MgMnO2 in P3m1 by r²SCAN (remark: not the ground state) → atomic volume 12.6 A^3/atom
Ni4Bi3Sb in P-6m2, uniaxially strained by +3% along [1-100] by PET-MAD-S 1.6 (machine-learned potential) → energy difference ΔE with respect to the unstrained lattice 5.800 meV per atom, uniaxial stress σ (positive in tension) 3.287 GPa
Sc3AlN4 in Cmmm by GGA-PBE → formation energy -1.88 eV per atom
InGa2Sb3 in P63mc by SevenNet-l3i5+D3(BJ) (machine-learned potential) (remark: without LO-TO splitting) → highest optical phonon frequency at Γ 193 cm-1
GaAlNP in R3m by PET-OMat-S (machine-learned potential) → Hill shear modulus 53.68 GPa, E_Hill 136.1 GPa, elastic stiffness constant C11 158.8 GPa, elastic stiffness constant C12 49.73 GPa, elastic stiffness constant C13 62.98 GPa, elastic stiffness constant C33 227.3 GPa
CoRuGeSi in P4mm, -2% biaxial strain parallel to (110) by GGA-PBEsol → unit-cell edge length a 3.109 Å, c lattice constant 5.129 Å, mass density 8.737 g/cm^3, mean nearest-neighbour (NN) spacing 2.329 Å, shortest center-to-vertex distance in the Co coordination polyhedron 2.295 Å, distance from cobalt to the furthest atom in its first coordination sphere 2.364 Å
Ge2SiC in Cm by r²SCAN → unit-cell edge length a 11.65 Å, unit-cell edge length b 3.568 Å, c lattice constant 6.268 Å, mass density 4.791 g/cm^3, mean nearest-neighbour (NN) spacing 2.072 Å, lattice parameter β (conventional cell) 99.44 degrees
RbCr8O16 in P-1 by PBE+U → atomic volume 11.9 A^3/atom
iron(II) chloride, 2D sheet by r²SCAN → workfunction 5.42 eV
AlAsO4 in P3121 by GGA-PBEsol → formation energy -2.03 eV per atom [observed: formation enthalpy = -1431.1 kJ/mol (298.15 K)]
Zn5S3SeTe in Imm2 by PET-OMat-S+D3(BJ) (machine-learned potential) → atomic volume 21.7 A^3/atom
ScGa2AlO6 in R3, R3 ordering, 23% unlike pairs by GGA-PBE → relative energy taking the R3 atomic ordering with 46% unlike-species pairs as zero -3.223 meV per atom
CsLi6BiO6 in R-3m by GGA-PBE → formation energy -1.69 eV per atom
δ-tungsten carbide by GGA-PBEsol → atomic volume 10.3 A^3/atom [observed: volume = 10.32 Å³/atom (diffraction)]
RuCoPtSi6 in Imm2, -0.75% biaxial strain parallel to (100) by GGA-PBEsol → theoretical electronic band gap 0.00 eV
germanium(IV) nitride in I-43d by PET-MAD-S 1.6 (machine-learned potential) → compression modulus 206 GPa [observed: Ge3N4 (Fd-3m): bulk modulus = 322 GPa (laser ultrasonics)]